First-principles data

In the lab, BiPO4 (P21/m) shows a band gap of 4.54 eV (powder, diffuse reflectance). DFT-HSE06 gives BiPO4 (P21/m) a computed band-gap energy of 5.25 eV. DFT-HSE06 predicts that LiTaNF3 (P1) has a computed band-gap energy of 4.55 eV. DFT-r2SCAN predicts that ClScSi (P4/nmm) has a computed band-gap energy of 0.00 eV. DFT-r2SCAN predicts that Al2Cu2LiY (Cmmm) has a computed band-gap energy of 0.00 eV. DFT-PBEsol gives NaSnCl3 (R3c) a computed band-gap energy of 2.83 eV. In the lab, BiSBr (Pnma) shows a band gap of 1.88 eV (SbSI type). r2SCAN+rVV10 predicts that bismuth sulfobromide (Pnma) has a computed band-gap energy of 1.56 eV. DFT-r2SCAN predicts that AsMgRb (P4/nmm) has a computed band-gap energy of 1.62 eV. r2SCAN+rVV10 predicts that AlBaFSi (P3m1) has a computed band-gap energy of 0.68 eV. DFT-PBEsol predicts that In2Se2Te (I41md) has a computed band-gap energy of 1.29 eV. Experimentally, TiO2 (I41/amd) has a band gap of 3.2 eV (anatase). DD-r2SCANH predicts that anatase titanium dioxide has a computed band-gap energy of 3.94 eV. DD-RSH-CAM with spin-orbit coupling gives Ag2I2TeZn (P3m1) a computed band-gap energy of 2.64 eV. Experiment gives GaPO4 (P3121) a band gap of 7.1 eV. G0W0 with spin-orbit coupling gives gallium phosphate (I-4) a computed band-gap energy of 8.58 eV. DFT-HSE06 gives Cs2Cd(SeO3)2 (R-3m) a computed band-gap energy of 5.32 eV. Experiment gives Al2O3 (phase not stated) a band gap of 8.7 eV (approximate value). DFT-HSE06 predicts that alumina (P-3m1) has a computed band-gap energy of 6.52 eV. DFT-r2SCAN predicts that AlBeLaSi2 (P3m1) has a computed band-gap energy of 0.00 eV. DFT-HSE06 gives I6PbPt (C2/c) a computed band-gap energy of 1.55 eV.